As measured, Ni3Nb (Pmmn) has a volume of 12.44 Å³/atom (diffraction). When hexagonal Ni3Nb (P63/mmc) is calculated with PET-OMat-S (machine-learned potential), the volume is 12.4 Å³/atom.
When the (11-20) surface of HfTaB4 (P6/mmm) (7.8 Å film) is calculated with HSE12s+SOC, the calculated band gap is 0.00 eV.